First-principles data

NaLi2Ag2F5 (Imm2) by GGA-PBE (remark: doubtful) → hole effective mass mh* harmonically averaged over directions 2.529 mₑ
gallium phosphide GaP (I4̄m2), Zn incorporated on the Ga sublattice, 12.5% Zn doping, +1.5% biaxial strain in the (001) plane by GGA-PBEsol → cell length a 3.901 angstrom, lattice parameter c 5.336 angstrom, mean dopant–neighbour distance over the 4 closest atoms 2.340 angstrom, per-atom volume change ΔV/V0 -0.479 %
alpha-PbO by rev-vdW-DF2 → volume per atom 20.5 Å³ per atom; vs expt.: volume = 19.65 Å³/atom (30 K, diffraction)
indium aluminum arsenide In₂Al₃As₅ (Imm2) by PET-OMAD-S+D3(BJ) (machine-learned potential) → compression modulus 66 GPa
hafnium titanium silicide HfTiSi₄ (C2/m) by rev-vdW-DF2 → D(E) averaged from about 0.4 eV below to about 0.4 eV above EF 0.274 states/eV per atom
Bi₄Sb₄Se₆Te₅S (Pm) by PBE+D3(BJ) → excess enthalpy over a mechanical mixture of R3m Bi₂Sb₂Se₃Te₃ and R3m Bi₂Sb₂Se₃S₃ -3.024 meV atom⁻¹
hafnium titanium oxide HfTiO₄, film, in (001) orientation,, approximately 7 Å thick, indexed in the ordered unit cell, with Se on the outermost O sites by HSE → ionization potential 6.49 eV
tantalum molybdenum selenide TaMoSe₄ (P6̄m2) by rev-vdW-DF2 → D(E) averaged from about 0.4 eV below to about 0.4 eV above EF 0.370 states/eV per atom
HfSn₂GeO₈ (Cmm2), neutral H interstitial defect, 24-atom supercell, elemental reference states by LDA (remark: doubtful: it includes the strain energy of another functional's geometry) → formation energy 0.28 eV
cadmium zinc sulfide CdZn₂S₃ (I4̄m2), neutral O interstitial defect, 30-atom supercell, elemental reference states by GGA-PBEsol → formation energy 0.03 eV
InGaAsBi (R3m) by PET-OMAD-S (machine-learned potential) → formation energy from the elements -0.03 eV atom⁻¹
CoFe, (110) film, about 8 Å thick, with Ga for the outermost Fe by GGA-PBEsol → magnetic moment per atom 1.27 μB per atom
Y4TaSbNb2O16 (C2) by GGA-PBEsol → density 6.283 g/cm^3, mean nearest-neighbour (NN) spacing 1.967 angstrom, cell length a 7.670 angstrom, length of lattice vector b 10.89 angstrom, lattice parameter c 6.968 angstrom, ∠(a, c) of the conventional cell 92.89 degrees
C40 TaSi2 (P6222), (0001) surface, 11.0 Å film by GGA-PBEsol (remark: doubtful: it includes the strain energy of another functional's geometry) → surface formation energy 2.65 J/m²
hafnium zirconium nitride Hf₂Zr₃N₅ (C2/m), (100) surface plane, 4.6 Å thick layer by GGA-PBEsol → surface formation energy 2.88 J/m²
Cd3HgSe3S (Pm) by Stillinger-Weber (force field) → VRH shear modulus G 29.84 GPa, E_Hill 75.78 GPa, largest normal-mode wavenumber at the simulation cell's Brillouin-zone center 353.3 cm-1, excess enthalpy over a mechanical mixture of Pm Cd₃HgSe₄ and Pm Cd₃HgS₄ 6.166 meV atom⁻¹